compound & symmetry & case & theory & result & experiment \\
\hline
Cu3PSe4 & I-42m & Si substituting for P, 1 in 4 & HSE06 hybrid DFT & calculated widest gap near the Fermi level 0.791 eV; calculated gap between filled and empty levels 0.000 eV & undoped Cu3PSe4 (Pmn21): band gap = 1.35 eV (optical band gap) \\
CrCa₂N₃ & P1̄, no. 2 & - & HSE06 hybrid DFT & lattice constant a 5.541 Å; lattice constant b 5.689 Å; lattice constant c 6.290 Å; density 3.563 g/cm³; mean distance to the nearest neighbour 1.957 Å; shortest distance between two atoms 1.671 Å & a = 5.556, b = 5.72, c = 6.328 Å (single crystal, 173 K, single-crystal X-ray diffraction, on the paper's own axes) \\